Simulation summary

We ran PBEsol on Co substituting for Cr in WMo3CrC5 in Amm2 (1 in 5) and found that its density of electronic states g(E) within roughly 0.4 eV on either side of the Fermi level is 0.275 states/eV per atom.
When a neutral Si vacancy in Pt2GeSi in P21/m (32-atom cell) is calculated with PBEsol, the density of electronic states g(E) within roughly 0.4 eV on either side of the Fermi level is 0.258 states/eV per atom.
When a Sc_Hf center in cubic HfNb2Mo in F-43m, cubic (1/8 substitution) is calculated with PBEsol, the density of electronic states g(E) within roughly 0.4 eV on either side of the Fermi level is 1.377 states/eV per atom.
When a neutral v_Nb center in tetragonal TaNb2Si2 in P4/mbm, tetragonal (supercell size: 30 atoms) is calculated with r2SCAN, the density of electronic states g(E) within roughly 0.4 eV on either side of the Fermi level is 0.409 states/eV per atom.
We ran r2SCAN+rVV10 on L21 NbCo2Al and found that its density of electronic states g(E) within roughly 0.4 eV on either side of the Fermi level is 0.248 states/eV per atom, its spin polarization around the Fermi energy is 90.61 % and its maximum spin magnetic moment on a single atom is 1.182 Bohr magnetons. In experiments on it, the ordered moment is 0.67 μB (for Co).
When tetragonal La2Ir4InGa3 in P-4m2, tetragonal is calculated with HSE06, the density of electronic states g(E) within roughly 0.4 eV on either side of the Fermi level is 0.357 states/eV per atom.
We ran r2SCAN on alpha-cobalt in P63/mmc, hexagonal and found that its density of electronic states g(E) within roughly 0.4 eV on either side of the Fermi level is 0.832 states/eV per atom, its spin polarization around the Fermi energy is -67.20 % and its maximum spin magnetic moment on a single atom is 1.795 Bohr magnetons. Experimentally, it has an ordered moment of 1.72 μB (for Co, 0 K, neutron diffraction).
When an O_C center in orthorhombic dimolybdenum carbide (1/8 substitution) is calculated with r2SCAN, the density of electronic states g(E) within roughly 0.4 eV on either side of the Fermi level is 0.580 states/eV per atom.
When a neutral Au vacancy in Ba2Pd4AuSn3 in P-4m2 (40-atom cell) is calculated with LDA, the density of electronic states g(E) within roughly 0.4 eV on either side of the Fermi level is 0.556 states/eV per atom.
We ran r2SCAN on a neutral Ge vacancy (site 5 of 8) in TaW2MoGe8 in Pm (24-atom cell) and found that its density of electronic states g(E) within roughly 0.4 eV on either side of the Fermi level is 0.331 states/eV per atom.
When triclinic La26As13Te11Br2 in P1, triclinic (long dopant–dopant distance) is calculated with mBEEF, the density of electronic states g(E) within roughly 0.4 eV on either side of the Fermi level is 0.515 states/eV per atom.
We ran optB88-vdW on a neutral v_In center in tetragonal Hf9In2Al in P4/mmm, tetragonal (supercell size: 24 atoms) and found that its density of electronic states g(E) within roughly 0.4 eV on either side of the Fermi level is 0.914 states/eV per atom.
We ran SOGGA on Ti3Ir2In3 in P-62m and found that its density of electronic states g(E) within roughly 0.4 eV on either side of the Fermi level is 0.535 states/eV per atom.
We ran PBEsol on a neutral H_i center in cubic V6CrGe in Pm-3, cubic (supercell size: 32 atoms) and found that its density of electronic states g(E) within roughly 0.4 eV on either side of the Fermi level is 0.882 states/eV per atom.
We ran SCAN+rVV10 on monoclinic La3YTe4O4 in C2, monoclinic and found that its density of electronic states g(E) within roughly 0.4 eV on either side of the Fermi level is 0.181 states/eV per atom.
We ran v2-sregTM on orthorhombic Ti3CrN4 in Pmmm, orthorhombic and found that its density of electronic states g(E) within roughly 0.4 eV on either side of the Fermi level is 0.423 states/eV per atom, its spin polarization around the Fermi energy is 2.78 % and its maximum spin magnetic moment on a single atom is 2.332 Bohr magnetons.
We ran N12 on hexagonal Yb7Au3 in P63mc, hexagonal and found that its density of electronic states g(E) within roughly 0.4 eV on either side of the Fermi level is 0.564 states/eV per atom.
When IrRhZnIn in P-43m is calculated with LDA (remark: doubtful), the density of electronic states g(E) within roughly 0.4 eV on either side of the Fermi level is 0.377 states/eV per atom.
We ran PBEsol on a neutral Cu_Ni center (next to 2 Cu and 10 Ni) in monoclinic Ni8Cu3 in C2/m, monoclinic (supercell size: 33 atoms) and found that its density of electronic states g(E) within roughly 0.4 eV on either side of the Fermi level is 1.410 states/eV per atom, its spin polarization around the Fermi energy is -45.90 %, its net μ_spin per cell is 10.9 Bohr magnetons and its maximum spin magnetic moment on a single atom is 0.617 Bohr magnetons.
We ran HSE06 on a neutral v_Ta center (site 1 of 3) in tetragonal HfTa5C6 in P4/mmm, tetragonal (supercell size: 48 atoms) and found that its density of electronic states g(E) within roughly 0.4 eV on either side of the Fermi level is 0.229 states/eV per atom.
We ran MS-B86bl on rhombohedral Ti3NbN in R-3m, rhombohedral and found that its density of electronic states g(E) within roughly 0.4 eV on either side of the Fermi level is 0.641 states/eV per atom.
We ran LDA on an Al_Si center in orthorhombic W2Si in Fddd, orthorhombic (1/12 substitution) and found that its density of electronic states g(E) within roughly 0.4 eV on either side of the Fermi level is 0.513 states/eV per atom.
When Sc5Rh2Au in Fmmm is calculated with r2SCAN+SOC, the density of electronic states g(E) within roughly 0.4 eV on either side of the Fermi level is 0.836 states/eV per atom.
When a B_C center (site 1 of 2) in monoclinic GeSiC in Cm, monoclinic (1/12 substitution) is calculated with r2SCAN, the density of electronic states g(E) within roughly 0.4 eV on either side of the Fermi level is 0.088 states/eV per atom.
We ran HSE06 on a neutral Cu vacancy (8-fold site) in TaCu3 in P4/mmm (32-atom cell) and found that its density of electronic states g(E) within roughly 0.4 eV on either side of the Fermi level is 0.491 states/eV per atom.
When monoclinic Co3Al4 in C2/m, monoclinic is calculated with HSE06, the density of electronic states g(E) within roughly 0.4 eV on either side of the Fermi level is 0.464 states/eV per atom.
We ran MVS on cubic Mn3Pt in Pm-3m, cubic and found that its density of electronic states g(E) within roughly 0.4 eV on either side of the Fermi level is 0.896 states/eV per atom, its spin polarization around the Fermi energy is -3.43 % and its maximum spin magnetic moment on a single atom is 3.390 Bohr magnetons. In the lab, it shows an ordered moment of 3 μB (for Mn, give or take 0.3, at 77 K, by neutron diffraction, on a powder).
When a neutral W_i center in cubic SrW4O12 in Im-3m, cubic (supercell size: 34 atoms) is calculated with HSE12s (remark: doubtful: the cell's symmetry or starting geometry may have kept it from a lower structure), the density of electronic states g(E) within roughly 0.4 eV on either side of the Fermi level is 0.242 states/eV per atom.
We ran r2SCAN on a neutral Si vacancy in MoSiC2 in R3m (28-atom cell) (remark: doubtful: the average over energy may be far from the value at the Fermi level itself, and can even change the other way) and found that its density of electronic states g(E) within roughly 0.4 eV on either side of the Fermi level is 0.368 states/eV per atom.
We ran HSE12 on a neutral v_Cr center in tetragonal Nb2CrMn in P4/mmm, tetragonal (supercell size: 32 atoms) and found that its density of electronic states g(E) within roughly 0.4 eV on either side of the Fermi level is 0.485 states/eV per atom.
When Zr2Si in I4/mcm is calculated with LDA, the density of electronic states g(E) within roughly 0.4 eV on either side of the Fermi level is 0.621 states/eV per atom.
We ran r2SCAN+rVV10 on monoclinic Pd3Ni3Ag2Sn4 in P2/m, monoclinic and found that its density of electronic states g(E) within roughly 0.4 eV on either side of the Fermi level is 0.356 states/eV per atom.